TlV3O8 (P21/m): calculated and measured properties

Volume: calculated: HSE06 14.59 Å³/atom; r²SCAN+U 13.66 Å³/atom; PBE+U 15.23 Å³/atom; r²SCAN+rVV10 13.1 Å³/atom; r²SCAN 13.66 Å³/atom | experiment: 13.55 Å³/atom (diffraction)